Computed values

In experiments on Pd2HfAl (Fm-3m), a = 6.376 Å (L2_1 Heusler, polycrystal, powder XRD). With DFT (LDA), we obtain for Heusler Pd2HfAl (Fm-3m) a cell parameter a of 6.300 Å. In experiments on AgSbO3 (Fd-3m), a = 10.23 Å (cubic). Calculations on AgSbO3 (Fd-3m) with SCAN yield a cell parameter a of 10.280 Å. Experiment gives NiNb2O6 (Pbcn) a = 14.022, b = 5.675, c = 5.015 Å (diffraction, on the paper's own axes). Calculations on NiNb2O6 (Pbcn) with MS2 yield a cell parameter a of 14.034 Å, a unit-cell parameter b of 5.679 Å and a unit-cell edge length c of 5.005 Å. In the lab, Zr (P63/mmc) shows a = 3.23, c = 5.133 Å (hcp, 298 K). Calculations on α-Zr (P63/mmc) with optB88-vdW yield a cell parameter a of 3.216 Å and a unit-cell edge length c of 5.156 Å. Calculations on CdNa2Ge2S6 (Cc) with revPBE+D3 yield a cell parameter a of 7.143 Å, a unit-cell parameter b of 12.562 Å, a unit-cell edge length c of 11.434 Å and a lattice angle β of 98.57 degrees. Experiment gives Cs2HgCl4 (Pnma) a = 9.789, b = 7.541, c = 13.418 Å (diffraction, on the paper's own axes). Calculations on Cs2HgCl4 (Pnma) with BLYP yield a cell parameter a of 10.219 Å, a unit-cell parameter b of 8.125 Å and a unit-cell edge length c of 14.643 Å. In experiments on AuTi (P4/nmm), a = 3.335, c = 6.028 Å. Calculations on B11 AuTi with rev-vdW-DF2 yield a cell parameter a of 3.329 Å and a unit-cell edge length c of 6.059 Å. In experiments on Sn2Ir (Fm-3m), a = 6.338 Å (fluorite type). With DFT (PBEsol), we obtain for Sn2Ir (Fm-3m) a cell parameter a of 6.346 Å. When BiI3 (R-3) is measured, a = 7.5 Å. Calculations on rhombohedral BiI3 with DFT (LDA) yield a cell parameter a of 7.408 Å and a unit-cell edge length c of 20.034 Å. In the lab, Ti3SiC2 (P63/mmc) shows a = 3.058, c = 17.623 Å (diffraction). With optB88-vdW, we obtain for Ti3SiC2 (P63/mmc) a cell parameter a of 3.078 Å and a unit-cell edge length c of 17.684 Å. In experiments on LiCl (Fm-3m), a = 5.14 Å (298 K). With DFT (LDA), we obtain for rocksalt LiCl a cell parameter a of 4.964 Å. Experimentally, Rh3Ce (Pm-3m) has a = 4.012 Å (Cu3Au type). With LAK, we obtain for Rh3Ce (Pm-3m) a cell parameter a of 4.113 Å. Measurements on RuGe (P213) find a = 4.846 Å (FeSi type, x-ray diffraction). With r2SCANh, we obtain for FeSi-type RuGe a cell parameter a of 4.834 Å. In experiments on CdTm2S4 (Fd-3m), a = 11.1 Å (spinel). With vdW-DF3-opt2, we obtain for CdTm2S4 thiospinel a cell parameter a of 11.079 Å. In the lab, AuSe (C2/m) shows a = 8.363 Å (powder X-ray diffraction, on the paper's own axes). Calculations on AuSe (C2/m) with SCAN yield a cell parameter a of 8.832 Å, a unit-cell parameter b of 3.662 Å, a unit-cell edge length c of 6.301 Å and a lattice angle β of 104.04 degrees. As measured, Zn2GeO4 (R-3) has a = 14.233, c = 9.526 Å (undoped, XRD Rietveld refinement). Calculations on Zn2GeO4 (R-3) with revPBE yield a cell parameter a of 14.573 Å and a unit-cell edge length c of 9.729 Å. As measured, Pb7Bi4Se13 (C2/m) has a = 13.991, b = 4.262, c = 23.432 Å (300 K, on the paper's own axes). With DFT (PBEsol), we obtain for Pb7Bi4Se13 (C2/m) a cell parameter a of 14.016 Å and a unit-cell edge length c of 23.461 Å. As measured, Ru2CeSi2 (I4/mmm) has a = 4.185, c = 9.794 Å (diffraction). Calculations on Ru2CeSi2 (I4/mmm) with PBE0 yield a cell parameter a of 4.208 Å and a unit-cell edge length c of 9.789 Å. Experimentally, Cr5TlSe8 (C2/m) has a = 18.699, b = 3.594, c = 8.942 Å (diffraction, on the paper's own axes). With DFT (PBE), we obtain for pseudo-hollandite Cr5TlSe8 a cell parameter a of 18.676 Å, a unit-cell parameter b of 3.667 Å, a unit-cell edge length c of 8.995 Å and a lattice angle β of 104.58 degrees. When ThOSe (P4/nmm) is measured, a = 4.038, c = 7.019 Å (PbFCl type, X-ray diffraction). Calculations on ThOSe (P4/nmm) with DFT (PBE) yield a cell parameter a of 4.041 Å and a unit-cell edge length c of 7.111 Å. In experiments on CsYTe3O8 (R-3), a = 7.377, c = 28.933 Å (298 K, diffraction). With DFT (PBEsol), we obtain for CsYTe3O8 (R-3) a cell parameter a of 7.302 Å and a unit-cell edge length c of 28.868 Å. Measurements on Ir3La (R-3m) find a = 5.32, c = 26.34 Å (rhombohedral PuNi3 type, hexagonal setting, diffraction). Calculations on Ir3La (R-3m) with rev-vdW-DF2 yield a cell parameter a of 5.383 Å and a unit-cell edge length c of 26.557 Å. In experiments on CaB6 (Pm-3m), a = 4.145 Å (cubic). With SCAN, we obtain for CaB6 (Pm-3m) a cell parameter a of 4.127 Å. As measured, AuY (Pm-3m) has a = 3.559 Å (CsCl type, 298 K). With rVV10, we obtain for B2 AuY (Pm-3m) a cell parameter a of 3.626 Å.